Simulation summary

At the PBEsol level, Li4SO3 (P3m1) (remark: doubtful: the cell and its end members may not have kept one structure) shows an energy of mixing from LiO and LiS in the P63/mmc structure of 84.31 meV/atom.

According to PBEsol, the (11-20) surface of CdHgS2 (R3m) (6.2 Å film) has a mean distance to the nearest neighbour of 2.475 Å, a distance between the film's outermost nuclei of 4.486 Å and a shortest distance between two atoms of 2.448 Å.

At the PBE+D3(BJ) level, a 2D form of Nb2W3S5Se5 (Cm) (1-layer slab) shows a formation energy of -0.7 eV/atom.

According to PBEsol, the (001) surface of Cu2Sb-type MnAlGe (P4/nmm) (11.7 Å film) has a surface energy of 1.5 J/m2.

At the PBEsol level, HfZrNb2O8 (Pm) (remark: doubtful) shows a density of states within about 0.4 eV of the Fermi level of 0.421 states/eV per atom.

At the r2SCAN+D3(BJ) level, a 2D form of GeAsSe shows an ionization energy of 5.9 eV.

According to PBEsol, O substituting for N (site 2 of 4) in AlB5N6 (R3) (1 in 24) has a lattice constant a of 4.589 Å, a lattice constant c of 13.08 Å, a mean distance from the doped site to its 3 nearest neighbours of 1.572 Å and a change in volume per atom of 0.548 %.

At the PBEsol level, CaAg (Cmcm) shows a density of states within about 0.2 eV of the Fermi level of 0.584 states/eV per atom and a mean Fermi velocity of 5.385 10⁵ m/s.

At the PBE level, a ThCr2Si2-type LaCo2P2(101) slab (I4/mmm) (3.5-Å-thick slab) shows a density of states within about 0.2 eV of the Fermi level of 0.939 states/eV per atom, a spin polarisation near the Fermi level of -42.02 % and a largest spin moment on one atom of 0.434 μB.

According to PBE, the point defect Fe_Si (site 1 of 2) in LuSi2NbO8 (I-4m2) (substitution level 1/6) (remark: doubtful) has a net spin moment of the cell of 4 μB.

According to PBE, the point defect Se_i^0 in MgZn2S2Se (P3m1) (vs. pure elements, 24 atoms/cell) (remark: doubtful: it includes the strain energy of another functional's geometry) has a formation energy of 2.6 eV.

According to MACE-MPA-0+D3(BJ) (machine-learned potential), the point defect Si_N in Ge3N4 (I-43d) (substitution level 1/16) has a substitution energy of 2.2 eV.

At the r²SCAN level, ZrNiGeSi (Pm) shows a density of states within about 0.4 eV of the Fermi level of 0.488 states/eV per atom.

At the PET-MAD-S 1.6 (machine-learned potential) level, InGa2Sb3 (I-4m2) shows a lowest optical phonon at the zone centre (negative if imaginary) of 48.39 cm⁻¹.

According to HSE06@PBE, a sheet of BiSbTe3 (P21/m) (2 layers) has a calculated band gap of 0.7 eV.

In the lab, GeSe (orthorhombic layered, Pnma) shows an ionisation energy of 5.48 eV (XPS). According to LDA, a rhombohedral GeSe(11-20) slab (R3m) (21.5-Å-thick slab) has an ionization energy of 4.9 eV.

In experiments on ZrO2 (tetragonal, P42/nmc), the mean surface energy is 0.9 J/m² (nanostructure, surface enthalpy, nanocrystalline samples, area from XRD crystallite size, oxide melt solution calorimetry). According to LDA, a ZrO2(100) slab (P4_2/nmc) (3.6-Å-thick slab) (remark: doubtful: it includes the strain energy of another functional's geometry) has a surface energy of 1.2 J/m2.

At the HSE06@PBE level, a 2D form of ordered Sb2Se1.5Te1.5 (C2/m) (N = 2 layers) shows an ionization energy of 5.0 eV.

In the lab, bulk InN (P63mc) shows a band gap of 0.7 eV (approximate). At the rev-vdW-DF2 level, an InN(10-10) slab (6.2-Å-thick slab) shows a calculated smallest direct gap of 0.583 eV.

According to PET-OMat-S (machine-learned potential), an In3GaAlSb5(11-20) slab (R3m) (4.5-Å-thick slab) has a surface energy of 0.3 J/m2.

According to r2SCAN+rVV10, AlBN2 (Amm2) has a mean distance from Al to its 3 nearest neighbours of 1.777 Å.

At the PW91 level, Mg substituting for Fe in La2FeAlO6 (R-3) (1 in 4) (remark: doubtful: the moment doesn't fit the electron count, so bands are partly filled on this k-mesh) shows a net spin moment of the cell of 10.76 μB and a largest spin moment on one atom of 2.925 μB.

Measurements on Li2GeO3 (Cmc21) find an optical gap of 6.0 eV. According to HSE06@PBE, Li2GeO3 (Cmc2_1) has a calculated widest gap near the Fermi level of 5.659 eV and a calculated gap between filled and empty levels of 5.659 eV.

At the PBEsol level, the point defect V_H^0 (next to 2 Cs and 4 Rb) in ordered Cs0.25Rb0.75H (Pm-3m) (32-site supercell) shows a net spin moment of the cell of 1 μB and a largest spin moment on one atom of 0.013 μB.